Crystal & Space group & System & Method & Remark & Result & measured \\
\hline
WMoS4 & - & sheet, +0.5% biaxial strain in its plane & DFT-PBE & - & ionisation energy 5.82 eV & - \\
cubic PbZrO3 & Pm-3m & - & DFT-PBE & doubtful & C$_{11}$ 294.6 GPa; Poisson's ratio ν$_{H}$ in the Hill approximation 0.286; polycrystalline P-wave velocity 5.764 km s⁻¹ & C11 = 212 GPa (cubic perovskite, single crystal, paraelectric phase, 151 K above Tc, slightly clamped, Brillouin light scattering) \\
CaCu5-type Co$_{5}$La & - & biaxially strained by +1.5% in the (0001) plane, cell otherwise fixed & DFT-PBE & - & magnetic moment 1.16 μB per atom & unstrained Co5La (P6/mmm): saturation moment per atom = 1.21 μB \\
ordered Cd$_{0.5}$Zn$_{0.5}$O & Pmc2$_{1}$ & uniaxial strain ∥ [100]: +0.5% & PET-OMat-S (machine-learned potential) & - & mean atomic volume 14.6 Å3/atom & - \\
FeIP & Pmn2$_{1}$ & uniaxial strain ∥ [010]: +1% & DFT-PBEsol & doubtful & lattice parameter b 5.156 Å; minimum first-shell distance around I 2.577 Å; distance from iodine to the furthest atom in its first coordination sphere 2.872 Å & - \\
MnCr2O4 & I41md & - & rigid-ion Morse (force field) & doubtful & B$_{0}$ 168 GPa & MnCr2O4 (Fd-3m): bulk modulus = 212 GPa (powder, 300 K, synchrotron XRD in helium-loaded diamond-anvil cell) \\
half-Heusler MgNiBi & F-43m & - & DFT (LDA) & without LO-TO splitting & maximum zone-center phonon frequency (no LO-TO splitting) 220 1/cm & - \\
MoReS2Se2 & - & sheet & MS2 & - & calculated electronic band gap 0.00 eV & - \\
lead (Pb) & Fm$\bar{3}$m & - & DFT (LDA) & - & near-Fermi-level density of states (DOS, window half-width ≈ 0.2 eV) 0.476 states/eV per atom; average Fermi velocity 14.78 10⁵ m/s; arithmetic mean of the Voigt and Reuss shear moduli 9.38 GPa; E$_{Hill}$ 26.40 GPa; C$_{11}$ 52.96 GPa; C$_{12}$ 44.86 GPa & shear modulus = 5.4 GPa (approximate), Young's modulus = 15.7 GPa (fcc), C11 = 46.6 GPa (single crystal, 293 K, ultrasonic), C12 = 39.2 GPa (single crystal, 293 K, ultrasonic) \\
AsIMo & P$\bar{6}$m2 & - & rev-vdW-DF2 & - & near-Fermi-level density of states (DOS, window half-width ≈ 0.2 eV) 0.964 states/eV per atom & - \\
L12 GeNi$_{3}$ & Pm$\bar{3}$m & under an applied pressure of 4 GPa & DFT-PBEsol & - & average Fermi velocity 1.645 10⁵ m/s & - \\
HfS$_{4}$Sn & P$\bar{3}$m1 & uniaxial strain ∥ [11$\bar{2}$0]: -1.6% & optB88-vdW & - & calculated lowest direct bandgap 1.681 eV & - \\